Volume: theory against experiment

Gd(C6H4O3N)(SO4)·2H2O (P-1): lab: 11.00 Å³/atom (293 K, diffraction) | calculated: r2SCAN+rVV10 10.63 Å³/atom
C4H10I3NZr (P-1): lab: 15.13 Å³/atom (223 K, diffraction) | calculated: r2SCAN+rVV10 14.6 Å³/atom
Eu2Mo3O12 (C2/c): lab: 13.86 Å³/atom (300 K, diffraction) | calculated: r2SCAN+U 13.86 Å³/atom; r2SCAN 13.92 Å³/atom
Na2Cu3Ge4O12 (P-1): lab: 12.12 Å³/atom (298 K, diffraction) | calculated: r2SCAN+U 12.17 Å³/atom; r2SCAN 12.24 Å³/atom